DFT results

[SevenNet-l3i5 (machine-learned potential)] cubic TiOsGa2 (space group F-43m): formation energy = -0.16 eV/atom
[PBEsol] orthorhombic RbCa2TaO5 (space group Immm): formation energy = -2.88 eV/atom
[PBEsol] LiZnN (space group R3m): formation energy = -0.22 eV/atom; vs observed: LiZnN (F-43m): formation enthalpy -137 kJ/mol (powder, high-temperature oxide melt drop solution calorimetry)
[PBEsol] orthorhombic ZrGeO4 (zirconium germanate) (space group Cmmm): formation energy = -2.54 eV/atom
[PBEsol+D3(BJ)-ATM+SOC] orthorhombic ordered GaP0.5As0.25Sb0.25 (space group Pmm2): formation energy = -0.23 eV/atom
[revTPSS] orthorhombic Hf4Ti4BiAsSb2 (space group Amm2) (remark: doubtful: it includes the strain energy of another functional's geometry): formation energy = -0.57 eV/atom
[SOGGA] monoclinic Sc2InAl2GaN6 (space group Pm): formation energy = -1.05 eV/atom
[PET-MAD-S 1.6 (machine-learned potential)] trigonal Ti3TaGe2 (space group P-3m1): formation energy = -0.56 eV/atom
[HSE06] tetragonal Sr2Ca3Bi2O2 (space group P-4m2): formation energy = -1.83 eV/atom
[HSE06] orthorhombic Sb2Ga3BP6 (space group Pmm2) (remark: doubtful: it includes the strain energy of another functional's geometry): formation energy = 0.00 eV/atom
[r2SCAN] NbRh2Al (space group P4/mmm): formation energy = -0.84 eV/atom
[MACE-MPA-0 (machine-learned potential)] orthorhombic ordered Hg0.5Zn0.5BeSSe (space group Cmm2): formation energy = -0.62 eV/atom
[rVV10] hexagonal ordered In0.25Al0.75Te (space group P63mc): formation energy = -0.35 eV/atom
[HSE06+D3(BJ)] monoclinic SbPTeSe2 (space group Cm) (remark: doubtful: it includes the strain energy of another functional's geometry): formation energy = -0.02 eV/atom
[MACE-MPA-0 (machine-learned potential)] orthorhombic PtNiCuAl3 (space group Amm2): formation energy = -0.51 eV/atom
[HSE06] Sn2Ge7Si3 (space group P3m1): formation energy = 0.09 eV/atom
[r2SCAN+SOC] rhombohedral Sc2C3N6 (space group R-3c): formation energy = -0.90 eV/atom
[SCAN] trigonal La2SeSHF (space group P3m1), superlattice with 1/1 periodicity: formation energy = -2.61 eV/atom
[PET-OMat-S (machine-learned potential)] trigonal ordered Rb0.5K0.5ZnAs (space group P-3m1): formation energy = -0.46 eV/atom
[LDA] Mg3CdGe8 (space group R-3m): formation energy = 0.05 eV/atom
[TM] trigonal Ga3B3As4Sb2 (space group P3m1): formation energy = 0.17 eV/atom
[SevenNet-l3i5 (machine-learned potential)] rhombohedral SrCu2Zn (space group R-3m): formation energy = -0.16 eV/atom
[r2SCAN+rVV10] hexagonal NbNi6Al (space group P-6m2) (remark: doubtful: it includes the strain energy of another functional's geometry): formation energy = -0.33 eV/atom
[PBEsol+D3(BJ)] tetragonal Ca2MgF6 (space group I4/mmm): formation energy = -3.69 eV/atom
[LDA] orthorhombic TiMoRu2 (space group Cmcm) (remark: doubtful: it includes the strain energy of another functional's geometry): formation energy = -0.29 eV/atom
[MACE-MPA-0 (machine-learned potential)] MoCu (space group Pmma): formation energy = 0.18 eV/atom
[SevenNet-l3i5 (machine-learned potential)] trigonal NaScCdCl6 (space group P3): formation energy = -1.58 eV/atom
[PBEsol] rhombohedral ordered In0.8Ga0.2P (space group R3m): formation energy = -0.23 eV/atom
[LDA] Sr2TeF2 (space group I4/mmm) (remark: doubtful: it includes the strain energy of another functional's geometry): formation energy = -3.20 eV/atom
[LDA] Cu2HgSiS4 (space group I-42m) (remark: doubtful: it includes the strain energy of another functional's geometry): formation energy = -0.51 eV/atom
[r2SCAN+D4] orthorhombic RbLiCdSeS (space group C2221) (remark: doubtful: it includes the strain energy of another functional's geometry): formation energy = -1.24 eV/atom
[r2SCAN+rVV10] orthorhombic VNi2 (space group Cmcm): formation energy = -0.22 eV/atom